Computed values

PBEsol gives Ag3CuNi2Sn2 (P-4m2) a lattice constant a of 4.176 Å, a lattice constant c of 7.059 Å, a density of 10.01 g/cm³, a mean distance to the nearest neighbour of 2.706 Å, a shortest distance from Sn to its first shell of neighbours of 2.678 Å and a longest distance from Sn to its first shell of neighbours of 3.363 Å.

PBE gives hexagonal FeGe (P6/mmm) a lattice constant a of 4.960 Å, a lattice constant c of 4.048 Å, a density of 7.422 g/cm³ and a mean distance to the nearest neighbour of 2.479 Å. In experiments on FeGe (P6/mmm), a = 4.995, c = 4.053 Å (hexagonal B35 (CoSn-type) kagome, undistorted 1x1x1, single crystal, 300 K, single-crystal X-ray diffraction).

PBE predicts that TiRuO4 (P21/c) has a lattice constant a of 4.901 Å, a lattice constant b of 4.880 Å, a lattice constant c of 4.922 Å, a density of 6.009 g/cm³, a mean distance to the nearest neighbour of 1.986 Å and a β of the conventional cell of 91.26 °.

r2SCAN predicts that Ru2PtAg (P3m1) (+3% biaxial strain in the (0001) plane) has a lattice constant a of 2.829 Å, a lattice constant c of 26.68 Å, a density of 13.60 g/cm³, a mean distance to the nearest neighbour of 2.693 Å, a shortest distance from Ag to its first shell of neighbours of 2.829 Å and a longest distance from Ag to its first shell of neighbours of 2.895 Å.

PBE gives LaMnSi3 (P63/mmc) a lattice constant a of 5.950 Å and a lattice constant c of 5.563 Å.

PBE predicts that AlMoCo6 (P-6m2) has a lattice constant a of 5.080 Å, a lattice constant c of 4.099 Å, a density of 8.638 g/cm³, a mean distance to the nearest neighbour of 2.495 Å, a shortest distance from Mo to its first shell of neighbours of 2.540 Å and a longest distance from Mo to its first shell of neighbours of 2.547 Å.

PBEsol predicts that Sr5Bi3 (P63/mcm) (+1.5% uniaxial strain along [1-100]) has a lattice constant a of 9.743 Å, a lattice constant c of 7.378 Å, a density of 5.885 g/cm³, a mean distance to the nearest neighbour of 3.361 Å, a shortest distance from Bi to its first shell of neighbours of 3.309 Å and a longest distance from Bi to its first shell of neighbours of 4.264 Å. In the lab, unstrained Sr5Bi3 (Mn5Si3 type, P63/mcm) shows a = 9.63, c = 7.67 Å and a density of 5.77 g/cm³ (X-ray diffraction).

PBE predicts that Be15V6Ni8 (Fm-3m) has a lattice constant a of 10.36 Å.